Simulation summary

formula & symmetry & case & method & result & measured \\
\hline
ordered Fe$_3$Sn$_{0.5}$Si$_{0.5}$ & R$\bar{3}$m, no. 166 & - & PBEsol & heat of formation -0.15 eV/atom & - \\
ordered Cd$_{0.5}$Zn$_{0.5}$Te & P$\bar{4}$m2, no. 115 & ε_[110] = +1%, uniaxial & PBEsol & CBM effective mass 0.07 m0 & - \\
C$_7$H$_6$Cl$_4$N$_2$O$_2$ & Cc, no. 9 & - & LDA & hole effective mass (harmonic mean over directions) 4.423 m0 & - \\
In2Al2NP3 & P3m1 & - & r2SCAN & heat of formation -0.33 eV/atom & - \\
CuIrSc$_2$ & Fm$\bar{3}$m, no. 225 & - & vdW-DF3-opt1 & DOS within ~0.2 eV of E$_F$ 0.598 states/eV per atom; average electron speed at the Fermi level 4.881 10⁵ m/s; shear modulus (VRH average) 48.42 GPa; isotropic Young's modulus in the Voigt–Reuss–Hill (VRH) scheme 130.1 GPa; elastic tensor component C$_{11}$ 181.2 GPa; elastic tensor component C$_{12}$ 117.0 GPa & - \\
GeNi$_3$Se$_4$ & Fmm2, no. 42 & - & PBEsol+DMFT & largest long-lived d-shell local moment in the paramagnetic state 0.303 μ_B; maximum instantaneous local moment of a d shell 1.058 μ_B; mass enhancement m*/m 1.890 & - \\
Cu$_7$Nb & Fm$\bar{3}$m, no. 225 & - & WC & V/N 12.3 Å³ per atom & - \\
CuHfPd & I4mm, no. 107 & under biaxial strain of -1.5% in the (110) plane & SevenNet-l3i5 (machine-learned potential) & V/N 15.7 Å³ per atom & - \\
AgIn$_3$Ni$_8$ & R3m, no. 160 & under biaxial strain of +0.5% in the (10$\bar{1}$0) plane & r2SCAN & computed band gap 0.00 eV & - \\
SnCd3Se4 & I4/mmm & -1% biaxial strain in the (001) plane & PET-MAD-S 1.6 (machine-learned potential) & total energy per atom referenced to zero strain 1.779 meV per atom; mean in-plane normal stress in the tension-positive convention -1.221 GPa & - \\
CdTe$_2$Tl$_2$ & P2$_1$/m, no. 11 & - & PET-OMat-S (machine-learned potential) & wavenumber of the lowest-lying optical phonon at the Brillouin zone centre (negative if imaginary) 10.74 cm⁻¹ & - \\
CdF$_6$Pt & P$\bar{3}$1c, no. 163 & - & r2SCAN & V/N 13.7 Å³ per atom & CdF6Pt (R-3): volume 13.82 Å³/atom (diffraction) \\
ClRuTe & C2/m, no. 12 & - & r²SCAN+rVV10 & mass density 6.629 g/cc; average distance from each atom to its closest neighbor 2.460 Å; a-axis lattice constant 11.70 Å; lattice parameter b 3.795 Å; lattice parameter c 6.633 Å; β (conventional cell) 116.0 ° & - \\
As$_3$BiK$_6$Na$_6$ & Cm, no. 8 & - & r2SCAN & CBM effective mass 0.11 m0 & - \\
AgBa$_2$Pd$_2$ & C2/c, no. 15 & - & PBEsol & heat of formation -0.45 eV/atom & - \\
GaAl2P3 & P3m1 & -1.6% uniaxial strain along [0001] & r2SCAN & V/N 20.2 Å³ per atom & - \\